With SOGGA11, we obtain for tetragonal Au2Cu2SnSb [I4mm, no. 107] a calculated energy band gap of 0.00 eV.

Calculations on K2TeSe3 [Cc] with DFT-PBEsol yield a calculated energy band gap of 1.87 eV.

With HSE12s, we obtain for Pd2AuSn2 [C2/m] a calculated energy band gap of 0.00 eV.

With DFT-HSE06, we obtain for alpha-AlAsO4 ((0001)-plane biaxial strain: +1.5%, cell clamped out of plane) a calculated energy band gap of 6.24 eV.

Calculations on tetragonal Zr2RuSi2 [P4/mbm, no. 127] with mBEEF yield a calculated energy band gap of 0.00 eV.

With DFT-PBEsol, we obtain for triclinic In2SnTe2S3 [P1, no. 1] a calculated energy band gap of 0.73 eV.

Calculations on rhombohedral CsNa2Au3Bi2 [R-3m, no. 166] with LAK (remark: doubtful: it relaxed to a cell whose proportions differ from the given one's by over 8%) yield a calculated energy band gap of 0.77 eV.

With DFT (LDA), we obtain for monoclinic Ca3WO6 [C2/m, no. 12] a calculated energy band gap of 3.08 eV. In experiments on Ca3WO6 (P21/c), the band gap is 3.6 eV (powder, diffuse reflectance).

Calculations on tetragonal Ag3PS4 [I-42m, no. 121] with DD-r2SCANH yield a calculated energy band gap of 2.41 eV. Experimentally, Ag3PS4 (Pmn21) has a band gap of 2.43 eV (powder, diffuse reflectance).

Calculations on tetragonal PbMgSSe [P-4m2, no. 115] (cell parameters taken from CdMgSSe) with evGW0@r2SCAN yield a calculated energy band gap of 0.88 eV.

Calculations on trigonal MgRu2ZnGa2 [P-3m1, no. 164] with DFT-r2SCAN yield a calculated energy band gap of 0.00 eV.

With DFT-PBEsol, we obtain for trigonal Sc2InN3 [P-3m1, no. 164] (uniaxial strain ε = +0.5% along [0001]) a calculated energy band gap of 0.92 eV.